1. Sr2TiTaO6 (space group P4/mmm, #123): r²SCAN average DOS within approximately ±0.2 eV of the Fermi level 0.210 states/eV per atom
2. BaCoOSe (space group Cmcm, #63): GGA-PBEsol average DOS within approximately ±0.2 eV of the Fermi level 0.580 states/eV per atom, spin polarisation in the vicinity of the Fermi level -71.65 %, largest single-site spin moment (m_max) 2.294 μB
3. SbTaAs2Cl2 (space group P3m1, #156), P = 4 GPa: r²SCAN average DOS within approximately ±0.2 eV of the Fermi level 0.728 states/eV per atom
4. Ru5Cu2Al3 (space group P2/m, #10), P = 15 GPa: GGA-PBEsol average DOS within approximately ±0.2 eV of the Fermi level 0.953 states/eV per atom
5. CuZr2 (space group C2/m, #12), biaxially strained by -1.2% in the (010) plane: GGA-PBE average DOS within approximately ±0.2 eV of the Fermi level 0.970 states/eV per atom
6. Hf3TiN4 (space group Pm-3m, #221): GGA-PBE average DOS within approximately ±0.2 eV of the Fermi level 0.382 states/eV per atom
7. WReS3Se (space group P3m1, #156): r²SCAN average DOS within approximately ±0.2 eV of the Fermi level 0.346 states/eV per atom, spin polarisation in the vicinity of the Fermi level 68.12 %, largest single-site spin moment (m_max) 0.769 μB
8. ZrZnP (space group P-62m): revTPSS average DOS within approximately ±0.2 eV of the Fermi level 0.568 states/eV per atom
9. rock-salt TiN (space group Fm-3m, #225), under uniaxial strain of -3.6% in the [111] direction, other dimensions fixed: GGA-PBE average DOS within approximately ±0.2 eV of the Fermi level 0.403 states/eV per atom, average Fermi velocity 7.228 10⁵ m/s, total energy per atom referenced to zero strain 20.34 meV per atom, σ_uniaxial (tensile > 0) -18.99 GPa
10. CrMoAl8 (space group C2/m): RPBE average DOS within approximately ±0.2 eV of the Fermi level 0.382 states/eV per atom, spin polarisation in the vicinity of the Fermi level -2.72 %, largest single-site spin moment (m_max) 0.727 μB
11. PtSi (space group P2_13, #198): rSCAN average DOS within approximately ±0.2 eV of the Fermi level 0.203 states/eV per atom
12. Mn3SnC (space group Pm-3m): GGA-PBE average DOS within approximately ±0.2 eV of the Fermi level 0.789 states/eV per atom, spin polarisation in the vicinity of the Fermi level -36.45 %, largest single-site spin moment (m_max) 1.095 μB [measured: ordered moment = 2.3 μB (cubic antiperovskite, for Mn, 6 K, neutron powder diffraction)]
13. Lu2Y (space group R-3m): LAK average DOS within approximately ±0.2 eV of the Fermi level 1.508 states/eV per atom, average Fermi velocity 2.656 10⁵ m/s
14. hexagonal diamond Sn: AM05 (remark: doubtful) average DOS within approximately ±0.2 eV of the Fermi level 0.033 states/eV per atom
15. Au3Bi2 (space group P-3m1): GGA-PBE average DOS within approximately ±0.2 eV of the Fermi level 0.483 states/eV per atom
16. rock-salt VC: LDA average DOS within approximately ±0.2 eV of the Fermi level 0.572 states/eV per atom, average Fermi velocity 4.619 10⁵ m/s
17. TaNbSi2 (space group R-3m, #166): WC average DOS within approximately ±0.2 eV of the Fermi level 0.642 states/eV per atom, average Fermi velocity 4.952 10⁵ m/s
18. Ba2CoMoO6 (space group Fm-3m, #225), biaxially strained by +2% in the (001) plane: SCAN (remark: doubtful: the cells may differ in a second way, such as a distortion that only some of them made, so their differences needn't come from the stated change) average DOS within approximately ±0.2 eV of the Fermi level 0.301 states/eV per atom
19. zinc-blende GaBi (space group F-43m, #216): WC average DOS within approximately ±0.2 eV of the Fermi level 0.112 states/eV per atom
20. V4Si3Ge (space group Pmmm, #47): GGA-PBEsol average DOS within approximately ±0.2 eV of the Fermi level 0.720 states/eV per atom
21. TaNb3P4 (space group Pmm2, #25), biaxially strained by +2.4% in the (010) plane: GGA-PBEsol (remark: doubtful: the k-mesh, or the interpolation on it, may be too coarse) average DOS within approximately ±0.2 eV of the Fermi level 0.141 states/eV per atom
22. NiCu2Zn (space group P4/mmm, #123), P = 3 GPa: GGA-PBEsol average DOS within approximately ±0.2 eV of the Fermi level 0.275 states/eV per atom, average Fermi velocity 6.416 10⁵ m/s, direction-averaged Drude plasma frequency 5.950 eV, unscreened plasma energy in the basal plane 6.566 eV, free-carrier plasma energy in the c direction 4.469 eV, direction-averaged ρλ 11.16 10⁻¹⁶ Ω m²
23. InCuO (space group Cmme, #67): r²SCAN (remark: doubtful) average DOS within approximately ±0.2 eV of the Fermi level 0.068 states/eV per atom
24. HfMoSeTe3 (space group P3m1, #156): rSCAN average DOS within approximately ±0.2 eV of the Fermi level 0.216 states/eV per atom
25. ZrV2SSe5 (space group P3m1, #156), biaxially strained by -1.2% in the (0001) plane: PBE+D3(BJ) average DOS within approximately ±0.2 eV of the Fermi level 0.444 states/eV per atom, spin polarisation in the vicinity of the Fermi level 21.30 %, largest single-site spin moment (m_max) 0.921 μB, total energy per atom referenced to zero strain 2.139 meV per atom, mean in-plane stress σ∥ (positive = tensile) -1.159 GPa
26. Mo2TiS3Se3, free-standing 2D crystal: GFN1-xTB (tight binding) average DOS within approximately ±0.2 eV of the Fermi level 1.061 states/eV per atom
27. HfSnSe2Te2, free-standing 2D crystal, using the HfTiSe2Te2 cell parameters: GGA-PBEsol average DOS within approximately ±0.2 eV of the Fermi level 0.271 states/eV per atom
28. PbReSe4 (space group P3m1, #156), P = 1.5 GPa: LDA average DOS within approximately ±0.2 eV of the Fermi level 0.858 states/eV per atom, spin polarisation in the vicinity of the Fermi level 6.62 %, largest single-site spin moment (m_max) 0.351 μB
29. MgCdTe2 (space group P4/mmm): GGA-PBE average DOS within approximately ±0.2 eV of the Fermi level 0.256 states/eV per atom, average Fermi velocity 4.008 10⁵ m/s
30. InAlNSb (space group P3m1): PW91 average DOS within approximately ±0.2 eV of the Fermi level 0.223 states/eV per atom
31. HfSeTe, free-standing 2D crystal: PW91 average DOS within approximately ±0.2 eV of the Fermi level 0.231 states/eV per atom
32. SrNi2As2 (space group P4/nmm, #129): GGA-PBEsol (remark: doubtful) average DOS within approximately ±0.2 eV of the Fermi level 0.611 states/eV per atom